Simulation summary

* monoclinic Rh2SbAsSe2 (P21): r²SCAN+SOC mean electron mass 0.41 electron masses
* alpha-Bi2SeO5 (Aem2): r²SCAN+D3(BJ) lattice constant a 11.36 Å, lattice constant b 16.27 Å, lattice constant c 5.480 Å, density 7.567 g/cm³, mean distance to the nearest neighbour 1.928 Å, shortest distance from Bi to its first shell of neighbours 2.057 Å [measured: a = 11.425, b = 16.244, c = 5.487 Å (293 K, diffraction, on the paper's own axes)]
* Sr2La2O2Te3 (C2/m): HSE06 energy of formation -2.42 eV per atom
* α-rhombohedral boron: r²SCAN lattice constant a 4.899 Å, lattice constant c 12.51 Å, density 2.485 g/cm³, mean distance to the nearest neighbour 1.720 Å, shortest distance from B to its first shell of neighbours 1.667 Å, longest distance from B to its first shell of neighbours 2.015 Å [measured: a = 4.917, c = 12.593 Å (alpha, rhombohedral, single crystal, 300 K, hexagonal setting, single-crystal X-ray diffraction); B (rhombohedral, R-3m): density 2.3 g/cm³ (293 K)]
* ScZrRuRh (P4mm): r²SCAN energy of formation -0.88 eV per atom
* monoclinic PbCdSn2Te4 (P2/m), -2.4% uniaxial strain along [001]: PBEsol lowest optical phonon at the zone centre (negative if imaginary) 24.95 cm⁻¹
* zinc-blende cadmium selenide (F-43m), -2.4% uniaxial strain along [111], other dimensions held: DD-r²SCANH calculated smallest direct gap 1.591 eV [measured: unstrained CdSe (zincblende, F-43m): band gap 1.7 eV (300 K)]
* TaV2C2 (R-3m): optB88-vdW energy of formation -0.62 eV per atom
* NiAs-type titanium monosulfide, -0.8% biaxial strain in the (10-10) plane: MACE-MPA-0 (machine-learned potential) energy relative to the unstrained cell 2.039 meV/atom, mean in-plane stress, positive in tension -2.764 GPa
* Cs2PbBr3I (I4mm): r²SCAN energy of formation -1.69 eV per atom
* monoclinic Zn2OS (Cm): HSE06 calculated band gap 2.12 eV [measured: ZnO0.5S0.5 (alloy): band gap 2.6 eV (films by pulsed laser deposition and ALD)]
* In4P3N (P-43m): PBEsol volume 22.6 Å³ per atom
* LaSc2Ga3 (P4/mmm), +0.8% biaxial strain in the (001) plane: WC density of states within about 0.2 eV of the Fermi level 0.529 states/eV per atom
* LiHgBr3 (C2/m), +1% biaxial strain in the (001) plane, other dimensions held: PBEsol+D3(BJ) energy relative to the unstrained cell 0.685 meV/atom, mean in-plane stress, positive in tension 0.407 GPa
* hexagonal VFeSb (P63/mmc), +1.5% uniaxial strain along [1-100]: HISS (remark: doubtful) net moment 0.98 μB per atom
* tetragonal Pd4Se (P-421c), +3.6% uniaxial strain along [001], other dimensions held: PBEsol (remark: without LO-TO splitting) top optical phonon 215 cm⁻¹
* tetragonal RbGaO2 (I-42d): HSE06 volume 16.4 Å³ per atom
* Rh2PdZn3 (P4/mmm): vdW-DF2 energy of formation -0.40 eV per atom
* rhombohedral Sc2SbSe (R-3m): mBEEF density of states within about 0.2 eV of the Fermi level 0.469 states/eV per atom, mean Fermi velocity 5.106 10⁵ m/s
* CaLaNiCu (Amm2), -3% uniaxial strain along [001]: PET-OMAD-S (machine-learned potential) (remark: doubtful: it relaxed to a cell whose proportions differ from the given one's by over 8%) lowest optical phonon at the zone centre (negative if imaginary) 112.6 cm⁻¹
* orthorhombic ordered Mg0.25Cd0.25Zn0.5Te (Amm2): r²SCAN (remark: without LO-TO splitting) top optical phonon 263 cm⁻¹
* TiSiC2 (P3m1), -3% uniaxial strain along [0001]: PET-MAD-S 1.6 (machine-learned potential) volume 11.5 Å³ per atom
* cubic ZrNbAl4 (F-43m): PBEsol Poisson's ratio (Hill average) 0.209, longitudinal speed of sound in a polycrystal 7.286 km/s, transverse speed of sound in a polycrystal 4.417 km/s, elastic Debye temperature 571.7 K
* MgCdSn2P2As2 (P1), -1.5% uniaxial strain along [100]: LDA calculated smallest direct gap 0.330 eV
* monoclinic Sr2HgO2Br2 (C2/m): r²SCAN volume 23.6 Å³ per atom
* HgMoO4 (C2/c), +2.4% biaxial strain in the (100) plane, other dimensions held: DD-RSH-CAM calculated smallest direct gap 4.927 eV
* monoclinic Cu2HgSiSeS2Te (Cm), -1.5% uniaxial strain along [100]: SevenNet-l3i5 (machine-learned potential) (remark: without LO-TO splitting) top optical phonon 447 cm⁻¹
* orthorhombic NbGa (Cmcm): r²SCAN lowest optical phonon at the zone centre (negative if imaginary) 97.04 cm⁻¹
* rhombohedral ordered AgSn0.5Ge0.5Br3 (R3), -1.5% uniaxial strain along [0001]: PET-MAD-S 1.6+D3(BJ) (machine-learned potential) (remark: without LO-TO splitting) top optical phonon 195 cm⁻¹
* tetragonal PbGeO4 (P-421m): BLYP volume 12.6 Å³ per atom
* trigonal ordered Sn0.25Si0.75 (P-3m1): SG4 (remark: without LO-TO splitting) top optical phonon 470 cm⁻¹
* rhombohedral Cr3N2 (R-3m), -2.4% uniaxial strain along [1-100]: MACE-MPA-0 (machine-learned potential) volume 8.8 Å³ per atom